Computed values

BiTa29N50 in #38 by r²SCAN -> bulk elastic modulus 252 GPa
NbIrSn in #216 by r²SCAN -> magnetization M 0.00 μB/atom
Ti3TaN4 in I4/mmm by r²SCAN -> theoretical density 8.07 g/cm^3, signed distance to the hull of all other phases (positive above) 61 meV per atom, cohesive energy 6.88 eV atom⁻¹, N(E_F) 0.43 per eV per atom
NaMgZnBeScSe5 in #1 by r²SCAN -> average volume per atom 21.4 Å^3/atom
V3Mo2Re4N8 in Pmn21, (010) surface by r²SCAN -> γ_surf 2.38 J m⁻²
(010) MnP-type iridium monosilicide surface by r²SCAN+rVV10 -> WF 4.99 eV [experiment: IrSi (Pnma): work function 5.08 eV (photoemission in UHV)]
Zr4Pt2C3 in P-3m1, (0001) surface by r²SCAN -> WF 4.35 eV
In6Zr9N13 in #160 by r²SCAN -> theoretical density 6.55 g/cm^3, signed distance to the hull of all other phases (positive above) 44 meV per atom, cohesive energy 5.88 eV atom⁻¹, N(E_F) 0.13 per eV per atom
LuTa3O9 in #11 by r²SCAN -> shear modulus 92 GPa, elastic modulus 231 GPa
La2Au in #62 by PBEsol -> bulk elastic modulus 47 GPa
(110) 3C-carborundum surface, slab: large by the study of adsorption in HSE06+D4 (starting from r²SCAN's structures) (remark: at this coverage) -> H adsorption energy (HSE06+D4) -1.10 eV
dicesium dimolybdate in #2 by HSE06 -> theoretical smallest direct gap 5.61 eV
Pr7Ni3 in #186 by r²SCAN -> bulk elastic modulus 47 GPa
Sc3Zr2N4 in #166 by r²SCAN -> crystal elongation from the Wulff construction 1, Wulff shape flatness 1.18, largest {hkl} Wulff area fraction 76 %, mean specific surface energy of the Wulff polyhedron 1.47 J m⁻², formation energy ΔE_f for a 5 nm crystallite -1.698 eV atom⁻¹
(11-23) BaMo3N6 surface in #189 by r²SCAN (remark: perhaps lowered by a distortion) -> γ_surf 0.42 J m⁻²
Ti3Al2Bi in #129 by r²SCAN -> average volume per atom 20.1 Å^3/atom
Ta4Mo2Ni16Ge7 in #139, C in an interstitial position by r²SCAN -> binding energy of a single interstitial C atom 1.92 eV, lattice volume expansion due to a single carbon interstitial -1.5 Å³, change in total magnetic moment of the cell on adding one C atom 1.79 μB
Mg3Si4O11 in #51 by r²SCAN -> average volume per atom 11.8 Å^3/atom
Cu3Ga3Te4Se2 in #5 by HSE06 -> theoretical smallest direct gap 1.31 eV, theoretical band gap including spin-orbit coupling 1.11 eV
Ra3Si2Te2 in #13 by r²SCANh -> magnetization M 0.00 μB/atom
Ca5Ag2Bi in #140 by r²SCAN -> largest atom-resolved magnetic moment 0.03 μB, saturation magnetization 0.02 T, modulus of the electron spin polarization P(E_F) 23 %
KNa2Ge3S6 in #2 by HSEsol -> formation energy per atom -0.81 eV atom⁻¹
RbHf4N5 in #187 by r²SCAN -> shear modulus 103 GPa, elastic modulus 258 GPa
Sr4O3(O2) in P4/mmm, (112) surface by r²SCAN -> γ_surf 0.78 J m⁻²